{"compound": "SmNi2Si3", "space_group": "P6/mmm", "method": "DFT (PBEsol)", "net magnetic moment [μB/atom]": 0.95}
{"compound": "ordered In₀.₅Ga₀.₅N", "space_group": "Cm, no. 8", "system": "-4.5% uniaxial strain along [001], other dimensions held", "method": "HSE06@PBE", "calculated band gap [eV]": 1.70, "expt.": "In0.5Ga0.5N (alloy, wurtzite, P63mc): band gap = 1.75 eV (film, 295 K, optical absorption)"}